Simulation summary

AgTl2CrCl6 (silver thallium chromium chloride) (space group No. 12), Cr_i^{0} defect, 30-atom cell by HSE06 => theoretical largest gap near EF 0.882 eV, theoretical E_gap (HOMO-LUMO) 0.527 eV, total spin magnetic moment of the cell 15 μ_B, maximum local spin moment 3.537 μ_B
Ba2LaSbO6 (space group No. 12) by HSE06 => theoretical largest gap near EF 5.799 eV, theoretical E_gap (HOMO-LUMO) 5.799 eV
Na3LiI4 (space group Cmmm), neutral Na vacancy (site 1 of 2), 32-atom cell by HSE06 => theoretical largest gap near EF 4.774 eV, theoretical E_gap (HOMO-LUMO) 0.000 eV
PbGe2Br6 (space group No. 166), Ge_i^{0} defect, 36-atom cell by GW (G0W0@PBEsol) (remark: doubtful) => theoretical largest gap near EF 1.411 eV
CsB3H8 (space group Cmcm), Si substituting for B (5-fold site), 1 in 18 by HSEsol => theoretical largest gap near EF 2.989 eV, theoretical E_gap (HOMO-LUMO) 1.704 eV, total spin magnetic moment of the cell 1 μ_B, maximum local spin moment 0.062 μ_B
Mg2AgInS4 (magnesium silver indium sulfide) (space group No. 121), Ga_Mg defect, 1 in 10 by r2SCANh => theoretical largest gap near EF 2.061 eV, maximum local spin moment 0.118 μ_B
BaCe2ZnS5 (barium cerium zinc sulfide) (space group No. 140) by r2SCAN => theoretical largest gap near EF 1.064 eV, theoretical E_gap (HOMO-LUMO) 0.000 eV
pyrite platinum pernitride, Y_Pt defect, 1 in 8 by HSE06 => theoretical largest gap near EF 0.840 eV, theoretical E_gap (HOMO-LUMO) 0.000 eV
CdC2O4 (cadmium oxalate) (space group No. 14), P_C defect, 1 in 8 by r2SCAN => theoretical largest gap near EF 2.374 eV, theoretical E_gap (HOMO-LUMO) 1.239 eV
Cs4Fe2O5 (space group C2/c), Zn substituting for Fe, 1 in 8 by HSE06 (remark: not the ground state; doubtful) => theoretical largest gap near EF 1.687 eV
Sb4Te3 (space group R-3m) by HSE06 (remark: doubtful) => theoretical largest gap near EF 0.311 eV, theoretical E_gap (HOMO-LUMO) 0.311 eV
Ga3Al2N2P3 (space group No. 8), C_N defect (next to 2 Al and 2 Ga), 1 in 6 by HSE06 => theoretical largest gap near EF 0.694 eV, theoretical E_gap (HOMO-LUMO) 0.000 eV
MgTe (magnesium telluride) (space group No. 160), S_Te defect (site 3 of 3), 1 in 12 by RS-DDH => theoretical largest gap near EF 3.436 eV, theoretical E_gap (HOMO-LUMO) 3.436 eV [expt.: undoped MgTe (phase not stated): band gap 3.49 eV]
theta-alumina (space group No. 12), Sc_Al defect (6-fold site), 1 in 24 by rev-vdW-DF2 => theoretical largest gap near EF 4.713 eV, theoretical E_gap (HOMO-LUMO) 4.713 eV [expt.: undoped Al2O3 (θ, C2/m): band gap 7.4 eV]
In2SnO5 (indium tin oxide) (space group No. 63), Ga_In defect, 1 in 8 by PBE0 => theoretical largest gap near EF 3.815 eV, theoretical E_gap (HOMO-LUMO) 3.815 eV
Na4HF3 (space group No. 221) by r2SCAN+D3(BJ)-ATM => theoretical largest gap near EF 6.098 eV, theoretical E_gap (HOMO-LUMO) 6.098 eV
GeSe2 (germanium diselenide) (space group No. 122) by evGW0@PBEsol => theoretical largest gap near EF 2.624 eV, theoretical E_gap (HOMO-LUMO) 2.624 eV [expt.: GeSe2 (amorphous): optical gap 2.2 eV (optical absorption)]
Sr2ZnNBi (space group No. 11), Sb_Bi defect, 1 in 6 by r2SCAN0 => theoretical largest gap near EF 1.671 eV, theoretical E_gap (HOMO-LUMO) 1.671 eV
ordered Sn0.5Si1.5GeC (space group No. 5) by optB88-vdW => theoretical largest gap near EF 0.389 eV, theoretical E_gap (HOMO-LUMO) 0.389 eV
Bi2S2Te (space group No. 160), Sb_Bi defect (next to 3 S and 3 Te), 1 in 14 by HSE06+D3(BJ) => theoretical largest gap near EF 1.251 eV, theoretical E_gap (HOMO-LUMO) 1.251 eV
FrMnF3 (francium manganese fluoride) (space group No. 221), Cr_Mn defect, 1 in 6 by RS-DDH => theoretical largest gap near EF 5.750 eV, theoretical E_gap (HOMO-LUMO) 5.750 eV, total spin magnetic moment of the cell 1 μ_B, maximum local spin moment 4.440 μ_B
Si2N2O (disilicon dinitride oxide) (space group No. 36), Nb_Si defect, 1 in 16 by MS1 => theoretical largest gap near EF 2.659 eV, theoretical E_gap (HOMO-LUMO) 1.077 eV
ordered ZnS0.25Se0.75 (space group No. 8), V_S^{0} defect, 32-atom cell by HSE06 => theoretical largest gap near EF 2.516 eV, theoretical E_gap (HOMO-LUMO) 2.516 eV
4H-tin disulfide (space group No. 186), Li_Sn defect, 1 in 8 by HSE06 => theoretical largest gap near EF 0.639 eV, theoretical E_gap (HOMO-LUMO) 0.000 eV, total spin magnetic moment of the cell 3 μ_B, maximum local spin moment 0.320 μ_B [expt.: undoped SnS2 (4-layer polytype, P63mc): band gap 2.22 eV (optical absorption)]
thortveitite-type lutetium pyrosilicate, Sn_Lu defect, 1 in 6 by DSH => theoretical largest gap near EF 3.458 eV, theoretical E_gap (HOMO-LUMO) 2.786 eV, total spin magnetic moment of the cell 1 μ_B, maximum local spin moment 0.266 μ_B [expt.: undoped Lu2Si2O7 (C2/m): optical gap 7.15 eV (10 K, exciton peak in synchrotron VUV luminescence excitation)]
ordered LiCl0.5Br0.5 (space group No. 115), V_Br^{0} defect, 32-atom cell by WC => theoretical largest gap near EF 3.378 eV, theoretical E_gap (HOMO-LUMO) 0.867 eV
Rb2PbZnF6 (space group Fm-3m), Br substituting for F, 1 in 24 by HSE06 => theoretical largest gap near EF 4.973 eV, theoretical E_gap (HOMO-LUMO) 4.973 eV
Sr2CuO2Cl (space group No. 166) by PBEsol => theoretical largest gap near EF 2.413 eV, theoretical E_gap (HOMO-LUMO) 2.413 eV
Cu2As2O7 (copper pyroarsenate) (space group No. 15) by PBE0 (remark: not the ground state) => theoretical largest gap near EF 4.087 eV, theoretical E_gap (HOMO-LUMO) 4.087 eV, maximum local spin moment 0.802 μ_B
In4Al2NP5 (space group No. 6) by HSE06 => theoretical largest gap near EF 0.466 eV, theoretical E_gap (HOMO-LUMO) 0.466 eV
K3OBr (space group No. 127) by HSE06 => theoretical largest gap near EF 2.186 eV, theoretical E_gap (HOMO-LUMO) 2.186 eV
RbAgPtF6 (rubidium silver platinum fluoride) (space group No. 149) by DD-r2SCANH => theoretical largest gap near EF 7.221 eV, theoretical E_gap (HOMO-LUMO) 7.221 eV